[DFT-PBEsol] MoPt2Si3 in Pmc2_1, -1% biaxial strain in the (001) plane: unit-cell parameter a = 3.453 angstrom, b-axis length = 9.053 angstrom, cell parameter along the c axis = 5.505 angstrom, ρ_calc = 11.01 g/cm3, average nearest-neighbor distance ⟨dNN⟩ = 2.427 angstrom, d_min(Mo–first shell) = 2.502 angstrom; vs experimental value: MoPt2Si3 (Pmc21): a = 3.484, b = 9.151, c = 5.482 Å (293 K, diffraction, on the paper's own axes)
[DFT-r2SCAN] LuNbO4 in P-4m2, at 10 GPa: unit-cell parameter a = 3.509 angstrom, cell parameter along the c axis = 5.212 angstrom, ρ_calc = 8.589 g/cm3, average nearest-neighbor distance ⟨dNN⟩ = 2.063 angstrom, d_min(O–first shell) = 2.002 angstrom, d_max from O to its first coordination shell = 2.520 angstrom
[DFT-PBE] ordered Mg0.25Zn0.75O in P-43m: unit-cell parameter a = 4.616 angstrom, ρ_calc = 4.803 g/cm3, average nearest-neighbor distance ⟨dNN⟩ = 1.991 angstrom
[DFT-PBE] ordered Zr0.6Ti0.4O2 in I4/mmm, at 3 GPa: unit-cell parameter a = 3.530 angstrom, cell parameter along the c axis = 24.98 angstrom, ρ_calc = 5.647 g/cm3, average nearest-neighbor distance ⟨dNN⟩ = 2.149 angstrom, d_min(Zr–first shell) = 2.182 angstrom, d_max from Zr to its first coordination shell = 2.184 angstrom
[DFT-PBEsol] SnGeSe2, sheet, +3.2% uniaxial strain in its plane, at right angles to a shortest lattice vector: unit-cell parameter a = 4.009 angstrom, b-axis length = 4.369 angstrom, average nearest-neighbor distance ⟨dNN⟩ = 2.597 angstrom, distance between the outermost atomic planes = 2.666 angstrom, d_min(Se–first shell) = 2.520 angstrom, d_max from Se to its first coordination shell = 3.123 angstrom
[DFT-PBE] Rb2Sn2O3 in R-3m, +0.5% biaxial strain in the (0001) plane: unit-cell parameter a = 6.269 angstrom, cell parameter along the c axis = 15.32 angstrom, ρ_calc = 4.360 g/cm3, average nearest-neighbor distance ⟨dNN⟩ = 2.386 angstrom, d_min(O–first shell) = 2.087 angstrom, d_max from O to its first coordination shell = 2.087 angstrom; vs experimental value: unstrained Rb2Sn2O3 (R-3m): a = 6.086, c = 15.101 Å (diffraction)
[DFT-PBE] NdGa in Cmcm, +2% biaxial strain in the (010) plane: unit-cell parameter a = 4.633 angstrom, b-axis length = 11.11 angstrom, cell parameter along the c axis = 4.273 angstrom, ρ_calc = 6.462 g/cm3, average nearest-neighbor distance ⟨dNN⟩ = 2.943 angstrom, d_min(Ga–first shell) = 2.654 angstrom; vs experimental value: NdGa (Cmcm): a = 4.435, b = 11.23, c = 4.182 Å (diffraction, on the paper's own axes)
[DFT-PBEsol] MnV in Pm-3m: unit-cell parameter a = 2.838 angstrom, ρ_calc = 7.695 g/cm3, average nearest-neighbor distance ⟨dNN⟩ = 2.457 angstrom; vs experimental value: a = 2.9 Å (diffraction)